DFT results

According to vdW-DF3-opt2, Hf1 Pt1 Sn1 (space group No. 216) has a cell parameter a of 6.339 Å. When it is measured, a = 6.31 Å (diffraction).
At the rev-vdW-DF2, Reuss's bound, as under hydrostatic pressure level, layered LiCoO2 shows a K0 of 149 GPa. When it is measured, the bulk modulus is 141 GPa (layered rhombohedral (O3), powder, 300 K, high-pressure synchrotron XRD).
According to BLYP, chalcopyrite CuAlSe2 has a formation enthalpy of -0.76 eV atom⁻¹.
At the G₀W₀@PBE level, chalcopyrite LiGaTe2 (space group I-42d) (on the r2SCAN+rVV10 structure) shows a calculated E_gap of 2.74 eV. Experimentally, it has a band gap of 2.41 eV (chalcopyrite, single crystal, 298 K).